Computed values

## KIrS₂ (P3̄m1)
PET-MAD-S 1.6 (machine-learned potential) results
elastic constant C44: 27.44 GPa
polycrystalline Poisson's ratio ν (Hill average): 0.286
polycrystalline P-wave velocity: 4.359 km s⁻¹
transverse elastic wave velocity in the polycrystal: 2.388 km s⁻¹
ΘD (elastic): 290.6 K

## half-Heusler HfPtPb
PET-OMat-S (machine-learned potential) results
polycrystalline P-wave velocity: 3.720 km s⁻¹
transverse elastic wave velocity in the polycrystal: 1.967 km s⁻¹
ΘD (elastic): 231.5 K

## NaRhO₂ (R3m)
revTPSS results
atomic volume: 11.2 Å³/atom
experimental value: NaRhO2 (R-3m): volume = 10.75 Å³/atom (diffraction)

## CoF₃ (cobalt trifluoride) (R3̄c)
DFT (PBEsol) results
magnetic moment: 0.51 Bohr magnetons per atom

## CsLiSnBr₄Cl₂ (C2), (001) plane strained biaxially by -2%
hybrid DFT (HSE06) results
atomic volume: 35.7 Å³/atom

## 4H-SnS2 (P63mc), +1.5% biaxial strain in the (0001) plane
PBEsol on HSE06 bands + SOC results
300 K electron mobility averaged over x, y and z: 82.38 cm² V⁻¹ s⁻¹
electron mobility at 300 K averaged over directions in the strained plane: 89.25 cm² V⁻¹ s⁻¹
out-of-plane electron mobility at 300 K under in-plane strain: 68.63 cm² V⁻¹ s⁻¹
hole mobility at 300 K averaged over x, y and z: 10.57 cm² V⁻¹ s⁻¹
μp (∥ strained plane, avg., 300 K): 2.384 cm² V⁻¹ s⁻¹
hole mobility perpendicular to the strained plane at 300 K: 26.95 cm² V⁻¹ s⁻¹
experimental value: SnS2 (P-3m1): electron mobility = 18 cm²/(V s) (Hall mobility, n-type)

## ordered Y₃GeTe₀.₅Se₁.₅ (C2)
SevenNet-l3i5 (machine-learned potential) results
atomic volume: 25.8 Å³/atom

## Ca₄GeSe₅ (I4)
hybrid DFT (HSE06) results
remark: doubtful
effective mass of electrons: 0.42 mₑ

## Pd2AuZn6 (P-62m)
DFT (r2SCAN) results
phonon contribution to the basal-plane electrical resistivity at 300 K: 9.337 micro-ohm cm
ρc (phonon-limited, 300 K): 18.31 micro-ohm cm
electron-phonon mass enhancement parameter λ: 0.447
mean free path of electrons at 300 K: 10.46 nm

## ordered Sc₂Zr₀.₅Ti₀.₅In₃ (I4/mmm)
DFT (PBEsol) results
atomic volume: 20.9 Å³/atom

## Lu₂C₃N₆ (R32), (101̄0) plane strained biaxially by +0.75%
DFT (r2SCAN) results
E(ε) − E(0): 0.947 meV/atom
average of the two in-plane principal stresses (tension taken as positive): 1.342 GPa

## AuInSb (P3m1)
SevenNet-l3i5 (machine-learned potential) results
lowest Γ-point phonon frequency excluding acoustic modes (imaginary reported as negative): 75.99 cm-1

## Nb₂Ge (P6̄2m)
WC results
remark: doubtful: it includes the strain energy of another functional's geometry
ΔHf: -0.37 eV per atom

## Mg₂LaScMn₄Al₂ (C222)
AM05 results
magnetic moment: 0.37 Bohr magnetons per atom

## PtAg5 (P-62m)
MS2 results
mean density of states in a window of roughly ±0.2 eV centred on EF: 0.299 states/eV per atom

## Ge7C (Amm2), -1.6% biaxial strain in the (001) plane
DFT (LDA) results
mean density of states in a window of roughly ±0.2 eV centred on EF: 0.085 states/eV per atom
E(ε) − E(0): 4.918 meV/atom
average of the two in-plane principal stresses (tension taken as positive): -2.644 GPa

## Mn5Fe (Cmmm)
PBEsol+SOC results
remark: doubtful: the run may have ended in a false, metastable or unconverged electronic or spin state
mean density of states in a window of roughly ±0.2 eV centred on EF: 1.592 states/eV per atom
highest spin magnetic moment among all atomic sites: 0.150 Bohr magnetons

## ZrIr2Zn (Fm-3m), on the lattice of ZrCu2Zn
HSEsol results
mean density of states in a window of roughly ±0.2 eV centred on EF: 0.047 states/eV per atom

## MgCdZnTe₃ (P6₃mc)
N12-SX results
theoretical minimum direct energy gap: 1.894 eV

## Rb₂TeBr₄I₂ (C2/m)
DFT (r2SCAN) results
crystallographic density Dx: 4.091 g/cm³
mean nearest-neighbour (NN) spacing: 2.975 Å
lattice parameter a: 13.78 Å
lattice parameter b: 7.829 Å
c lattice constant: 7.987 Å
conventional unit cell angle β: 124.8 degrees

## Cu2SnGeAs4 (I-4)
DFT (r2SCAN) results
atomic volume: 22.5 Å³/atom

## K2Cd2SSe2 (C2/m)
optB88-vdW results
ΔHf: -1.04 eV per atom

## hafnon (hafnium silicate), uniaxial strain ∥ [001]: +1%
SevenNet-l3i5 (machine-learned potential) results
lowest Γ-point phonon frequency excluding acoustic modes (imaginary reported as negative): 133.9 cm-1

## Cu₂CdHfSe₂Te₂ (Fmm2), +1% biaxial strain in (001), no Poisson relaxation
DFT (r2SCAN) results
E(ε) − E(0): 1.956 meV/atom
average of the two in-plane principal stresses (tension taken as positive): 1.131 GPa

## Rh2CuAl3 (Cmmm)
hybrid DFT (HSE06) results
lowest Γ-point phonon frequency excluding acoustic modes (imaginary reported as negative): 75.51 cm-1

## Ti4RhCu3 (P4mm)
mBEEF results
ΔHf: -0.29 eV per atom

## Ta₃TiV₂Cu₂ (Pmm2)
r²SCAN+D3(BJ) results
magnetic moment: 0.20 Bohr magnetons per atom

## CaMg₂Ga₂ (I4/mmm)
DFT (PBEsol) results
mean density of states in a window of roughly ±0.2 eV centred on EF: 0.488 states/eV per atom

## Ta₄SiC₂Sb (P6̄m2)
DFT (PBEsol) results
elastic constant C33: 316.3 GPa
elastic constant C44: 147.3 GPa
polycrystalline Poisson's ratio ν (Hill average): 0.315
polycrystalline P-wave velocity: 5.134 km s⁻¹
transverse elastic wave velocity in the polycrystal: 2.668 km s⁻¹
ΘD (elastic): 364.8 K

## LaSO (Cmce)
DFT (LDA) results
theoretical minimum direct energy gap: 1.869 eV

## delafossite YCuO₂ (R3̄m)
hybrid DFT (HSE06) results
theoretical band gap: 3.95 eV
experimental value: YCuO2 (phase not stated): optical gap = 3.5 eV

## RbKCa2Sb2 (P4mm)
TASK results
theoretical band gap: 2.88 eV